Q: What does PET-OMat-S (machine-learned potential) give for tetragonal ordered Ga$_{0.25}$Al$_{0.75}$P$_{0.5}$As$_{0.5}$ [P$\bar{4}$m2]?
A: The average volume per atom is 22 A^3/atom.

Task: estimate the PBE0@PBE result for diamond cubic elemental silicon.
Answer: theoretical bandgap 1.7 eV
In experiments on it, the band gap is 1.17 eV (indirect).

Q: What does PBEsol give for tetragonal ScYN$_{2}$ [P4/nmm]?
A: The bulk modulus B is 183 GPa.

Task: estimate the PBEsol result for rhombohedral CsLuS$_{2}$ [R$\bar{3}$m].
Answer: mass per unit volume 5.760 g/cm³, ⟨d$_{NN}$⟩ 2.873 Å, lattice parameter a 3.956 Å, unit-cell parameter c 23.74 Å and mean distance between the cesium site and the 6 closest atoms 3.404 Å
In experiments on it, a = 3.98, c = 23.91 Å.